[SevenNet-0 (machine-learned potential)] HfWN₂ [P-6m2], at 2 GPa: average volume per atom = 10 Å³ per atom
[DFT-PBEsol] HfNF [F-43m], -2.4% uniaxial strain along [111]: average volume per atom = 11 Å³ per atom
[DFT (LDA)] GaAl₂Sb₃ [P3m1]: average volume per atom = 28 Å³ per atom
[DFT-PBE] rutile WO₂: average volume per atom = 11 Å³ per atom; vs observed: WO2 (P21/c): volume = 11.09 Å³/atom (diffraction)
[DFT-r2SCAN] vacancy-ordered double perovskite Cs₂SnI₆: average volume per atom = 46 Å³ per atom; vs observed: volume = 43.67 Å³/atom (293 K, diffraction)
[PBE+D3(BJ)] TaMo₃S₇Te [Cm], -1.5% biaxial strain in the (100) plane: average volume per atom = 18 Å³ per atom
[PBEsol+U] LuTiAl₂O₆ [P4/mmm]: average volume per atom = 10 Å³ per atom
[DFT-PBEsol] cinnabar HgTe [P3₁21]: average volume per atom = 30 Å³ per atom; vs observed: HgTe (F-43m): volume = 33.70 Å³/atom (diffraction)
[DFT-PBEsol] Th₃Tl₅ [Cmcm], +1% biaxial strain in the (001) plane: average volume per atom = 28 Å³ per atom
[DFT-PBEsol] ScAl₇N₈ [P3m1]: average volume per atom = 11 Å³ per atom
[DFT-PBEsol] Cs₂LiSbCl₆ [P4/mmm], P4/mmm order with 67% unlike pairs: average volume per atom = 29 Å³ per atom
[CHGNet 0.3.0 (machine-learned potential)] Cu₂NiTi₃S₈ [R-3m]: average volume per atom = 17 Å³ per atom